Nb<sub>2</sub>Si(112) surface [I4/mcm] was studied in r2SCAN meta-GGA, where its work function equals 3.92 eV.
Ti2Rh [I4/mmm] was studied in DFT (PBE), where its net magnetic moment equals 0.00 μB/atom.
Co<sub>12</sub>SrB<sub>6</sub> [R-3m] was studied in r2SCAN meta-GGA, where its formation energy equals -0.17 eV/atom.
Within DFT (PBE), α-triphosphorus pentanitride [C2/c] is found to have a calculated least direct gap of 3.81 eV.
Measurements on CaMnO3 (Pnma) find a formation enthalpy of -1238 kJ/mol (powder). calcium manganite [Fddd] was studied in r2SCAN+U, where its formation energy equals -2.38 eV/atom.
AlAgLi<sub>2</sub> [F-43m] was studied in DFT (PBE), where its formation energy equals -0.25 eV/atom.
NbKSe<sub>3</sub> [Pna2<sub>1</sub>] was studied in r2SCAN meta-GGA, where its density equals 4.32 g/cm³, its energy above competing phases equals 22 meV/atom and its cohesive energy equals 4.07 eV/atom.
Within r2SCAN meta-GGA, PbPdLu [P-62m] is found to have a shear modulus of 43 GPa and a Young's modulus of 112 GPa.
Within r2SCAN meta-GGA, OsGaSr<sub>2</sub>O<sub>6</sub> [P4/mmm] is found to have a density of 7.32 g/cm³, an energy above competing phases of 22 meV/atom and a cohesive energy of 5.43 eV/atom.
SnNbTiMg [Pmmm] was studied in r2SCAN meta-GGA, where its volume equals 19.0 Å³/atom.
Measurements on MnBr2 (P-3m1) find a formation enthalpy of -92 kcal/mol (298 K, from Mn(s) and liquid Br2, evaluated from literature data). Within r2SCAN+rVV10, manganese(II) bromide [R-3m] is found to have a formation energy of -1.22 eV/atom.
Experiment gives HfNBr (Pmmn) a volume of 21.12 Å³/atom (diffraction). beta-HfNBr [R-3m] was studied in r2SCAN+D4, where its volume equals 18.6 Å³/atom.